DFT results

VSeTe (No. 164), 2D sheet, 3 monolayers
functional: DFT-LDA
magnetic moment per atom: 0.20 Bohr magnetons per atom

ordered LiMg0.5Cd0.5 (No. 225), (110)-oriented surface, 11.8 Å thin film
functional: PW91
remark: doubtful: it includes the strain energy of another functional's geometry
surface energy: 0.63 J/m²

Cd8Se5Te3 (Cm)
functional: HSE06 hybrid DFT
theoretical largest spacing between adjacent energy levels near the Fermi level: 1.111 eV
theoretical highest occupied to lowest unoccupied eigenvalue gap: 1.111 eV

zirconium silicon selenide (No. 129)
functional: MACE-MPA-0+D3(BJ) (machine-learned potential)
average volume per atom: 17.8 A^3/atom
measured: volume = 18.30 Å³/atom (diffraction)

TaSnS4 (No. 10)
functional: optB88-vdW
average volume per atom: 22.5 A^3/atom

Bi2InSbTe6 (No. 6), 2D sheet, thickness 1 layer
functional: PBE+D3(BJ)
theoretical lowest direct bandgap: 0.906 eV

ordered Cs0.5Na0.5F (No. 166)
functional: PET-MAD-S 1.6+D3(BJ) (machine-learned potential)
remark: without LO-TO splitting
highest optical phonon frequency at Γ: 280 cm^-1

ordered W0.5Mo0.5Al5 (No. 149), lead-for-aluminum substitution (site 3 of 5), 1/30 substitution
functional: DFT-LDA
ΔE_sub: 2.09 eV

Mg2ZnO3 (No. 10), indium-for-zinc substitution, 12.5% In-doped
functional: DFT-LDA
unit-cell edge length a: 5.170 angstrom
b-axis lattice constant: 2.987 angstrom
c-axis lattice parameter: 7.315 angstrom
average distance from the dopant site to its 6 nearest neighbors: 2.175 angstrom
relative change in mean atomic volume: 2.819 %

In2Al2AsPBi2 (No. 35)
functional: DFT (PBEsol)
average volume per atom: 29.0 A^3/atom

orthorhombic platinum silicide (No. 62), (001)-oriented surface, 6.0 Å thin film
functional: DFT (PBE)
surface energy: 1.40 J/m²

indium antimonide-I
functional: r2SCAN meta-GGA
average volume per atom: 35.3 A^3/atom
measured: volume = 33.98 Å³/atom (diffraction)